PBE+D3(BJ) predicts that Mo2Se3Te (space group P3m1) has an a-axis length of 3.331 angstrom, a cell parameter along the c axis of 12.97 angstrom, a density of 7.414 g cm⁻³, an average nearest-neighbor distance ⟨dNN⟩ of 2.561 angstrom, a shortest Mo–neighbor distance in the first coordination shell of 2.526 angstrom and a longest Mo bond length in the first coordination shell of 2.703 angstrom. Experimentally, unstrained SiC (4H, P63mc) has a = 3.081, c = 10.085 Å and a density of 3.21 g/cm³. PBE predicts that 4H-SiC (space group P63mc) (-1% biaxial strain in the (0001) plane) has an a-axis length of 3.063 angstrom, a cell parameter along the c axis of 10.15 angstrom, a density of 3.230 g cm⁻³, an average nearest-neighbor distance ⟨dNN⟩ of 1.880 angstrom, a shortest C–neighbor distance in the first coordination shell of 1.879 angstrom and a longest C bond length in the first coordination shell of 1.902 angstrom. PBE+D3(BJ) predicts that HfPtCl6 (space group P312) (under an applied pressure of 3 GPa) has an a-axis length of 5.932 angstrom, a cell parameter along the c axis of 5.540 angstrom, a density of 5.766 g cm⁻³, an average nearest-neighbor distance ⟨dNN⟩ of 2.454 angstrom and an average nearest-neighbor distance at the 6-coordinate Pt site of 2.505 angstrom. PBE gives BaCaTi2O6 (space group P4mm) an a-axis length of 5.546 angstrom, a cell parameter along the c axis of 4.239 angstrom, a density of 4.701 g cm⁻³ and an average nearest-neighbor distance ⟨dNN⟩ of 2.028 angstrom. r²SCAN gives Li5F3Cl2 (space group R-3m) (under an applied pressure of 6 GPa) an a-axis length of 3.105 angstrom, a cell parameter along the c axis of 36.92 angstrom, a density of 2.627 g cm⁻³, an average nearest-neighbor distance ⟨dNN⟩ of 2.128 angstrom, a shortest Cl–neighbor distance in the first coordination shell of 2.345 angstrom and a longest Cl bond length in the first coordination shell of 2.345 angstrom. PBE predicts that GeSi2O6 (space group C2) (ε_biax = +2.4% in the (010) plane) has an a-axis length of 9.013 angstrom, a unit cell dimension b of 4.965 angstrom, a cell parameter along the c axis of 5.720 angstrom, a density of 2.917 g cm⁻³, an average nearest-neighbor distance ⟨dNN⟩ of 1.658 angstrom and a shortest Si–neighbor distance in the first coordination shell of 1.639 angstrom. PBE+U predicts that YCoFeO4 (space group P-1) has an a-axis length of 3.510 angstrom, a unit cell dimension b of 6.062 angstrom and a cell parameter along the c axis of 8.654 angstrom. PBE predicts that ScAlAs2 (space group R-3m) has an a-axis length of 3.805 angstrom, a cell parameter along the c axis of 18.84 angstrom, a density of 4.676 g cm⁻³ and an average nearest-neighbor distance ⟨dNN⟩ of 2.671 angstrom. rev-vdW-DF2 gives PdSeS (space group Pca21) (ε_biax = -1.5% in the (010) plane) an a-axis length of 5.599 angstrom, a unit cell dimension b of 7.677 angstrom, a cell parameter along the c axis of 5.686 angstrom, a density of 5.909 g cm⁻³, an average nearest-neighbor distance ⟨dNN⟩ of 2.293 angstrom and a shortest S–neighbor distance in the first coordination shell of 2.271 angstrom. PBEsol predicts that MnCoNi2 (space group Pmmm) (under uniaxial strain of -1.2% in the [100] direction) has an a-axis length of 2.432 angstrom, a unit cell dimension b of 3.529 angstrom, a cell parameter along the c axis of 4.934 angstrom, a density of 9.070 g cm⁻³, an average nearest-neighbor distance ⟨dNN⟩ of 2.424 angstrom and a shortest Co–neighbor distance in the first coordination shell of 2.432 angstrom. PBE gives Li3Ga (space group Fm-3m) an a-axis length of 6.381 angstrom, a density of 2.315 g cm⁻³, an average nearest-neighbor distance ⟨dNN⟩ of 2.763 angstrom, a shortest Ga–neighbor distance in the first coordination shell of 2.763 angstrom and a longest Ga bond length in the first coordination shell of 2.763 angstrom. PBE+D3(BJ) gives ZrMo3S8 (space group Pmm2) an a-axis length of 3.227 angstrom, a unit cell dimension b of 11.95 angstrom, a cell parameter along the c axis of 5.634 angstrom, a density of 4.858 g cm⁻³, an average nearest-neighbor distance ⟨dNN⟩ of 2.423 angstrom and a shortest Zr–neighbor distance in the first coordination shell of 2.490 angstrom. In the lab, BaAlGe (P-6m2) shows a = 4.351, c = 5.14 Å (experimental lattice constant quoted from Evans et al.). PBEsol gives BaAlGe (space group P-6m2) an a-axis length of 4.335 angstrom, a cell parameter along the c axis of 5.066 angstrom, a density of 4.772 g cm⁻³ and an average nearest-neighbor distance ⟨dNN⟩ of 2.855 angstrom. LDA gives Pb2ZrTiO6 (space group Amm2) an a-axis length of 3.992 angstrom, a unit cell dimension b of 7.954 angstrom, a cell parameter along the c axis of 8.243 angstrom, a density of 8.241 g cm⁻³, an average nearest-neighbor distance ⟨dNN⟩ of 2.032 angstrom and a minimum Pb–neighbor distance d_min of 2.443 angstrom. PBE gives SnGe (space group Pmm2) (under uniaxial strain of -1% in the [010] direction) an a-axis length of 4.388 angstrom, a unit cell dimension b of 4.347 angstrom, a cell parameter along the c axis of 12.49 angstrom, a density of 5.335 g cm⁻³, an average nearest-neighbor distance ⟨dNN⟩ of 2.654 angstrom and a shortest Sn–neighbor distance in the first coordination shell of 2.676 angstrom. Experimentally, Sc2O3 (cubic, Ia-3) at ambient pressure has a density of 3860 kg/m³. PBE gives Sc2O3 (space group R-3c) (at 10 GPa) an a-axis length of 5.300 angstrom, a cell parameter along the c axis of 13.99 angstrom, a density of 4.037 g cm⁻³, an average nearest-neighbor distance ⟨dNN⟩ of 2.044 angstrom and an average nearest-neighbor distance at the 6-coordinate Sc site of 2.111 angstrom. PBEsol predicts that Ag2TaNbO6 (space group R3) has an a-axis length of 5.475 angstrom, a cell parameter along the c axis of 13.83 angstrom, a density of 8.125 g cm⁻³, an average nearest-neighbor distance ⟨dNN⟩ of 2.022 angstrom, a shortest Ta–neighbor distance in the first coordination shell of 1.942 angstrom and a longest Ta bond length in the first coordination shell of 2.052 angstrom. Experimentally, unstrained C (diamond, Fd-3m) has a = 3.567 Å (298 K, natural specimen, X-ray diffraction) and a density of 3.51 g/cm³ (type IIa). PBEsol gives cubic diamond (C) (ε_biax = -0.5% in the (111) plane) an a-axis length of 3.546 angstrom, a density of 3.580 g cm⁻³, an average nearest-neighbor distance ⟨dNN⟩ of 1.534 angstrom, a shortest C–neighbor distance in the first coordination shell of 1.534 angstrom, a longest C bond length in the first coordination shell of 1.540 angstrom and a perpendicular strain ε⊥ along the (111) normal of 0.058 %. Measurements on HfTiO4 (Pbcn) at ambient pressure find a density of 7.21 g/cm³. r²SCAN gives HfTiO4 (space group P-4m2) (under an applied pressure of 6 GPa) an a-axis length of 3.452 angstrom, a cell parameter along the c axis of 5.078 angstrom, a density of 7.967 g cm⁻³, an average nearest-neighbor distance ⟨dNN⟩ of 1.972 angstrom, a shortest Hf–neighbor distance in the first coordination shell of 1.995 angstrom and a longest Hf bond length in the first coordination shell of 1.995 angstrom. PBEsol gives Ni2Al5 (space group I4/mmm) (under uniaxial strain of -1.2% in the [110] direction) an a-axis length of 2.805 angstrom, a cell parameter along the c axis of 24.26 angstrom, a density of 4.389 g cm⁻³, an average nearest-neighbor distance ⟨dNN⟩ of 2.556 angstrom, a shortest Al–neighbor distance in the first coordination shell of 2.446 angstrom and a longest Al bond length in the first coordination shell of 2.895 angstrom. r²SCAN predicts that TaNbO4 (space group P21/c) (under uniaxial strain of +3% in the [100] direction) has an a-axis length of 5.902 angstrom, a unit cell dimension b of 4.859 angstrom, a cell parameter along the c axis of 5.766 angstrom, a density of 7.890 g cm⁻³, an average nearest-neighbor distance ⟨dNN⟩ of 2.011 angstrom and a shortest O–neighbor distance in the first coordination shell of 2.007 angstrom. Experimentally, Al2O3 (C2/m) has a = 11.854, b = 2.904, c = 5.622 Å (neutron powder diffraction, on the paper's own axes). Experimentally, unstrained Al2O3 (θ, C2/m) has a density of 3600 kg/m³ (approximate value). PBE gives theta-Al2O3 (space group C2/m) (+3% biaxial strain in the (001) plane) an a-axis length of 12.29 angstrom, a unit cell dimension b of 3.029 angstrom, a cell parameter along the c axis of 5.608 angstrom, a density of 3.351 g cm⁻³, an average nearest-neighbor distance ⟨dNN⟩ of 1.817 angstrom and a shortest O–neighbor distance in the first coordination shell of 1.773 angstrom. When B6P (R-3m) is measured, a = 5.99, c = 11.84 Å (rhombohedral) and the density is 2.6 g/cm³ (rhombohedral). PBE predicts that B6P (space group R-3m) has an a-axis length of 5.991 angstrom, a cell parameter along the c axis of 11.85 angstrom, a density of 2.593 g cm⁻³, an average nearest-neighbor distance ⟨dNN⟩ of 1.768 angstrom, a shortest B–neighbor distance in the first coordination shell of 1.739 angstrom and a longest B bond length in the first coordination shell of 1.917 angstrom. PBEsol predicts that Ba2FeNbO6 (space group P4/mmm) (P4/mmm order with 33% unlike pairs) (remark: not the ground state) has an a-axis length of 3.985 angstrom, a cell parameter along the c axis of 8.202 angstrom, a density of 6.622 g cm⁻³ and an average nearest-neighbor distance ⟨dNN⟩ of 2.132 angstrom. PBE gives HfZrO4 (space group Pmmn) (ε_biax = -0.8% in the (001) plane) an a-axis length of 3.576 angstrom, a unit cell dimension b of 3.577 angstrom, a cell parameter along the c axis of 10.55 angstrom, a density of 8.215 g cm⁻³, an average nearest-neighbor distance ⟨dNN⟩ of 2.064 angstrom and a shortest O–neighbor distance in the first coordination shell of 2.058 angstrom. Experiment gives GdScO3 (orthorhombic perovskite, Pnma) a = 5.745, b = 7.931, c = 5.481 Å (Pnma setting, powder X-ray diffraction, on the paper's own axes). Experiment gives unstrained GdScO3 (perovskite, Pnma) a density of 6.638 g/cm³ (from unit-cell volume). PBE gives GdScO3 (space group Pnma) (-3% uniaxial strain along [100]) an a-axis length of 5.610 angstrom, a unit cell dimension b of 8.115 angstrom, a cell parameter along the c axis of 5.567 angstrom, a density of 6.557 g cm⁻³, an average nearest-neighbor distance ⟨dNN⟩ of 2.139 angstrom and a shortest Sc–neighbor distance in the first coordination shell of 2.087 angstrom. PBE gives La2LuAlO6 (space group R-3) (-2.25% biaxial strain in the (0001) plane) an a-axis length of 5.588 angstrom, a cell parameter along the c axis of 13.95 angstrom, a density of 7.604 g cm⁻³, an average nearest-neighbor distance ⟨dNN⟩ of 2.032 angstrom, a shortest Lu–neighbor distance in the first coordination shell of 2.149 angstrom and a longest Lu bond length in the first coordination shell of 2.149 angstrom. When unstrained TlGaTe2 (I4/mcm) is measured, a = 8.429, c = 6.865 Å (diffraction). PBEsol predicts that TlGaTe2 (space group I4/mcm) (under uniaxial strain of -3% in the [001] direction) has an a-axis length of 8.425 angstrom, a cell parameter along the c axis of 6.563 angstrom, a density of 7.547 g cm⁻³, an average nearest-neighbor distance ⟨dNN⟩ of 2.805 angstrom, a shortest Te–neighbor distance in the first coordination shell of 2.647 angstrom and a longest Te bond length in the first coordination shell of 2.647 angstrom. LDA gives MoFeGa2Ge2 (space group P-4m2) an a-axis length of 3.973 angstrom, a cell parameter along the c axis of 5.766 angstrom, a density of 7.962 g cm⁻³, an average nearest-neighbor distance ⟨dNN⟩ of 2.492 angstrom, a shortest Fe–neighbor distance in the first coordination shell of 2.549 angstrom and a longest Fe bond length in the first coordination shell of 2.810 angstrom. PBEsol gives FeCoPtNi (space group Pmmm) an a-axis length of 3.589 angstrom, a unit cell dimension b of 3.617 angstrom, a cell parameter along the c axis of 3.696 angstrom, a density of 12.76 g cm⁻³ and an average nearest-neighbor distance ⟨dNN⟩ of 2.548 angstrom. r²SCAN gives GeBi2SeTe3 (space group Imm2) (under an applied pressure of 3 GPa) an a-axis length of 5.966 angstrom, a unit cell dimension b of 6.073 angstrom, a cell parameter along the c axis of 11.90 angstrom, a density of 7.337 g cm⁻³, an average nearest-neighbor distance ⟨dNN⟩ of 2.811 angstrom and an average nearest-neighbor distance at the 6-coordinate Bi site of 3.045 angstrom. PBE predicts that KScCd2F8 (space group Cm) (under uniaxial strain of -1.5% in the [010] direction) has an a-axis length of 17.76 angstrom, a unit cell dimension b of 4.062 angstrom, a cell parameter along the c axis of 6.618 angstrom, a density of 3.253 g cm⁻³, an average nearest-neighbor distance ⟨dNN⟩ of 2.104 angstrom and a shortest Sc–neighbor distance in the first coordination shell of 1.933 angstrom.